trigonal Ni2AlSi2 [P-3m1]
functional: r2SCAN+rVV10
density of states within about 0.2 eV of the Fermi level: 0.243 states/eV per atom

zinc-blende ZnS [F-43m]
functional: DFT-LDA
volume: 18.6 Å³/atom
lab value: volume 19.09 Å³/atom (diffraction)

orthorhombic Ba2Pt2SnSbGe4 [Amm2]
functional: GGA-PBEsol
volume: 23.0 Å³/atom

monoclinic Sr2Cu2HfSe5 [C2/m]
functional: GGA-PBEsol
shear modulus (Hill average): 27.33 GPa
Young's modulus (Hill average): 70.04 GPa
Poisson's ratio (Hill average): 0.281
longitudinal speed of sound in a polycrystal: 3.720 km/s
transverse speed of sound in a polycrystal: 2.051 km/s
elastic Debye temperature: 241.5 K

monoclinic FrAu2CuSe2 [C2/m], +2% [010] uniaxial strain
functional: GGA-PBEsol
lowest optical phonon at the zone centre (negative if imaginary): 34.19 cm⁻¹

tetragonal NiAu4In [P4/mmm]
functional: OFR2
volume: 16.7 Å³/atom

tetragonal CaLuRh2 [P4/mmm]
functional: r²SCAN
volume: 19.1 Å³/atom

Sr5Se4Te [Immm], +1.2% uniaxial strain along [001]
functional: r²SCAN
lowest optical phonon at the zone centre (negative if imaginary): 58.44 cm⁻¹
mean electronic relative permittivity: 4.825
long-wavelength refractive index (mean over directions): 2.197